Calculated properties

According to rigid-ion Morse (force field), SnGeO4 (Pmn21) (+1.5% uniaxial strain along [100], other dimensions held) has a strain energy per atom of 3.186 meV atom⁻¹ and a tension-positive uniaxial stress of 6.284 GPa.
According to PBE, NbMo7N8 (P3m1) has a V/N of 10.2 Å³/atom.
According to PBEsol, Ho$_{2}$O$_{2}$Te (holmium oxytelluride) (P$\bar{3}$m1) has a density ρ of 8.765 g cm⁻³, a mean nearest-neighbour distance of 2.441 Å, a lattice parameter a of 3.801 Å, a length of lattice vector c of 7.410 Å and a mean distance d$_{avg}$ of the 6 nearest atoms from the Te site of 3.191 Å.
According to PBEsol, Ta$_{2}$O$_{5}$ (tantalum pentoxide) (C2/m) has a V/N of 13.8 Å³/atom. When Ta2O5 (Pmmm) is measured, the volume is 12.73 Å³/atom (diffraction).